Computed values

Formula  Symmetry  System  Functional  Remark  Result  observed
HfIr2Zn  Fm-3m, cubic  neutral Ir monovacancy (VIr), 32-atom supercell, elemental reference states  HSE06 hybrid DFT  doubtful: it includes the strain energy of another functional's geometry  defect formation energy 2.22 eV  -
BaNi3  R-3m  (10-10) surface, 11.7 Å film  r2SCAN+rVV10  -  density of states within about 0.2 eV of the Fermi level 0.965 states/eV per atom  -
HfZrTiTe4Se2  Cm, monoclinic  -  HSE06+D3(BJ)  -  computed band gap 0.00 eV  -
In2Ga2TeSe2S  Pm  -  DFT-LDA  -  mean electron mass 0.11 electron masses  -
Au7AgIn6Sn2  Pmm2  Ga substituting for Sn (next to 2 Ag and 5 Au), 1 in 4  r2SCAN meta-GGA  -  substitution energy -0.05 eV  -
Si2CSn  Fmm2, orthorhombic  -  r2SCAN meta-GGA  -  lattice constant a 3.678 Å; lattice constant b 8.956 Å; lattice constant c 9.068 Å; density 4.156 g/cm³; mean distance to the nearest neighbour 1.994 Å; shortest distance between two atoms 1.918 Å  -
AgCu5Zn4  P4/mmm, tetragonal  -  GGA-PBEsol  -  energy of formation -0.06 eV per atom  -
Sc4RhPd3  P4/mmm, tetragonal  -  PET-MAD-S 1.6 (machine-learned potential)  -  lowest optical phonon at the zone centre (negative if imaginary) 59.15 cm⁻¹  -
(110) CaMgYZn surface  F-43m, cubic  5.2 Å thin film  HSE06 hybrid DFT  -  computed band gap 0.00 eV  -
Ta5W3  P4/mmm, tetragonal  -  r2SCAN+rVV10  -  density of states within about 0.4 eV of the Fermi level 0.867 states/eV per atom  -
MgCd2S2Se  Cm, monoclinic  neutral Cd monovacancy (VCd) (site 4 of 4), 36-atom supercell, elemental reference states  r2SCAN meta-GGA  -  defect formation energy 3.94 eV  -
(100) SrAl2Te4 surface  I422, tetragonal  16.4 Å thin film  HSE06 hybrid DFT  -  electron affinity 3.58 eV  -
NbVI6  P-31m  neutral Cu interstitial, 24-atom cell  r2SCAN+D3(BJ)  doubtful: the run may have ended in a false, metastable or unconverged electronic or spin state  net spin moment of the cell 6.99 μB  -
Zn2InSb2  P-3m1  -  HSEsol+SOC  -  density of states within about 0.2 eV of the Fermi level 0.290 states/eV per atom  -
(10-10) BaCu2Al surface  R-3m, rhombohedral  12.3 Å thin film  HSE12  -  computed band gap 0.00 eV  -
HfZrSn2S8  C2/m  -  HSE06@PBE  -  computed widest gap near the Fermi level 1.183 eV; computed gap between filled and empty levels 1.183 eV  -
(010) CaLaIrCu surface  Amm2, orthorhombic  10.1 Å thin film  r2SCAN meta-GGA  -  density of states within about 0.2 eV of the Fermi level 0.637 states/eV per atom  -
tetragonal Mg2TiO4  -  Au-on-Mg substitution (AuMg) (4-fold site), 1/8 substitution  DFT-LDA  doubtful: the moment doesn't fit the electron count, so bands are partly filled on this k-mesh  net spin moment of the cell 0.787 μB; largest spin moment on one atom 0.324 μB  -
Co2Pt2Ni3  P-1  -  r2SCAN meta-GGA  -  volume 12.2 Å³ per atom  -
CuAuSn  F-43m, cubic  neutral antisite Sn on the Au sublattice (SnAu), 24-atom supercell  GGA-PBEsol  -  density of states within about 0.4 eV of the Fermi level 0.360 states/eV per atom  -
211 MAX phase V2AlC  -  Cr-on-vanadium substitution (Cr_V), 1/16 substitution  HSE06 hybrid DFT  -  density of states within about 0.4 eV of the Fermi level 0.399 states/eV per atom  -
BaCaMnTe3  Cmcm, orthorhombic  neutral antisite Mn on the Te sublattice (MnTe) (6-fold site), 36-atom supercell, elemental reference states  HSE06 hybrid DFT  not the ground state  defect formation energy 5.73 eV  -
LiSr4B3N6  Im-3m, cubic  neutral B monovacancy (VB), 28-atom supercell  r2SCAN meta-GGA  -  computed widest gap near the Fermi level 1.315 eV; computed gap between filled and empty levels 0.857 eV  -
(100) Ni5Ge surface  Cmmm, orthorhombic  5.3 Å thin film  HSE06 hybrid DFT  -  computed band gap 0.00 eV  -
ZrIrNiAl  F-43m, cubic  Cd-on-Al substitution (CdAl), 1/8 substitution  GGA-PBEsol  -  substitution energy 1.33 eV  -
ordered HfS0.25Se1.75  Pm, monoclinic  Nb-on-Hf substitution (NbHf) (site 3 of 4), 1/8 substitution  DFT-LDA  doubtful  net spin moment of the cell 0.968 μB; largest spin moment on one atom 0.469 μB  -
EuH2  Pnma  (001) surface, 13.8 Å film  HSE06 hybrid DFT  -  computed band gap 1.51 eV  bulk EuH2 (Pnma): band gap = 1.85 eV (optical absorption)
B19 TiPd  Pmma  Pt substituting for Pd, 1 in 16  HSE06 hybrid DFT  doubtful: the cells may differ in a second way, such as a distortion that only some of them made, so their differences needn't come from the stated change  density of states within about 0.4 eV of the Fermi level 0.664 states/eV per atom  -
MgAgSn  I4/mmm, tetragonal  Pd-on-Ag substitution (PdAg), 1/10 substitution  HSE06 hybrid DFT  -  density of states within about 0.4 eV of the Fermi level 0.302 states/eV per atom  -
ordered RbAsS0.5Se1.5  P1, triclinic  neutral antisite Se on the S sublattice (SeS), 32-atom supercell, elemental reference states  r2SCAN+rVV10  -  defect formation energy 0.27 eV  -
ordered In0.25Ga0.75P0.5As0.5  R3m, rhombohedral  neutral native As interstitial (As_i), 48-atom supercell, elemental reference states  r2SCAN+D4  doubtful: it includes the strain energy of another functional's geometry  defect formation energy 3.35 eV  -
Nb4CrSi3  -  (101) film, about 9 Å thick  WC  -  work function 3.95 eV  -